In the lab, Si3N4 (P63/m) shows a volume of 10.39 Å³/atom (150 K, diffraction). According to PET-OMat-S (machine-learned potential), β-trisilicon tetranitride in P63/m has an average volume per atom of 10.6 Å3/atom. Experimentally, unstrained Cs2SnI6 (Fm-3m) has a volume of 43.67 Å³/atom (293 K, diffraction). At the PET-MAD-S 1.6+D3(BJ) (machine-learned potential) level, Cs2SnI6 in Fm-3m (-1% biaxial strain in the (001) plane) shows an average volume per atom of 42.6 Å3/atom. According to DFT-LDA, MnSnBi in Fmmm (-2.25% biaxial strain in the (010) plane) has an average volume per atom of 20.4 Å3/atom. At the EAM (force field) level, Ni3Cu4 in I4/mmm (at 12 GPa) shows an average volume per atom of 10.8 Å3/atom. At the DFT (PBEsol) level, NiZnS2 in C2/m shows an average volume per atom of 15.7 Å3/atom. At the vdW-DF level, As4SeS in P-3m1 shows an average volume per atom of 25.4 Å3/atom. At the MACE-MPA-0 (machine-learned potential) level, TaMnB4 in R3m shows an average volume per atom of 8.8 Å3/atom. At the DFT (PBEsol) level, CuBS2 in I-42d (+1% biaxial strain in the (001) plane) shows an average volume per atom of 13.8 Å3/atom. At the PET-OMat-S (machine-learned potential) level, hexagonal trinickel nitride (-1% biaxial strain in the (0001) plane) shows an average volume per atom of 9.8 Å3/atom. At the DFT (PBE) level, CuAl7 in P-6m2 shows an average volume per atom of 15.8 Å3/atom. According to PET-OMAD-S (machine-learned potential), Ga2AlP3 in C222 (+1.5% biaxial strain in the (010) plane) has an average volume per atom of 20.5 Å3/atom. At the PBE+U level, BaNi2Ga2O7 in C2/c shows an average volume per atom of 15.3 Å3/atom. According to PET-OMat-S (machine-learned potential), In6GaAlN8 in P3m1 has an average volume per atom of 14.7 Å3/atom. At the MACE-MPA-0 (machine-learned potential) level, Cu2InGaO4 in P-3m1 (-2.4% uniaxial strain along [1-100]) shows an average volume per atom of 12.8 Å3/atom. At the rev-vdW-DF2 level, SnGe3Se2Te2 in Pm (-2% biaxial strain in the (001) plane) shows an average volume per atom of 25.7 Å3/atom. At the DFT (PBE) level, MgCdF4 in Cmmm (+1.5% biaxial strain in the (010) plane) shows an average volume per atom of 14.0 Å3/atom. According to DFT (PBEsol), CuZnO2 in P3m1 has an average volume per atom of 11.5 Å3/atom. According to DFT (PBE), HfMoN2 in P-6m2 (-1.2% biaxial strain in the (11-20) plane) has an average volume per atom of 10.9 Å3/atom. At the DFT-LDA level, Ti2Ag in I4/mmm shows an average volume per atom of 16.0 Å3/atom. At the PET-OMAD-S (machine-learned potential) level, MgZnSSe in P3m1 shows an average volume per atom of 22.5 Å3/atom. At the DFT-LDA level, RuNiSi in F-43m shows an average volume per atom of 13.2 Å3/atom. According to SevenNet-0 (machine-learned potential), PbSiO4 in C2221 has an average volume per atom of 18.6 Å3/atom. According to SevenNet-l3i5 (machine-learned potential), VNbC2 in P-6m2 has an average volume per atom of 12.3 Å3/atom. According to PBE+D3(BJ), CdZnSSe in P3m1 has an average volume per atom of 23.7 Å3/atom. According to DFT (PBE), GaAlO3 in R-3 (-1.2% uniaxial strain along [0001]) has an average volume per atom of 9.4 Å3/atom. At the PET-OMat-S (machine-learned potential) level, SrScFeMnO6 in R3 shows an average volume per atom of 11.5 Å3/atom. Measurements on Cu (Fm-3m) find a volume of 11.81 Å³/atom (diffraction). At the GFN1-xTB (tight binding) level, copper in Fm-3m shows an average volume per atom of 14.0 Å3/atom. In experiments on CuGa2 (P4/mmm), the volume is 15.59 Å³/atom (diffraction). At the DFT-LDA level, theta-CuGa2 shows an average volume per atom of 14.7 Å3/atom. According to PET-OMat-S (machine-learned potential), Zr3Ag4Ge2 in P-62m (-1% biaxial strain in the (0001) plane) has an average volume per atom of 18.7 Å3/atom. At the DFT (PBEsol) level, Fe3NiB4 in Pmn21 (+0.75% biaxial strain in the (100) plane) shows an average volume per atom of 7.8 Å3/atom. According to DFT-LDA, RuMoN2 in P4/mmm has an average volume per atom of 9.6 Å3/atom. At the MACE-MPA-0 (machine-learned potential) level, GeSi2 in C2/m shows an average volume per atom of 21.3 Å3/atom.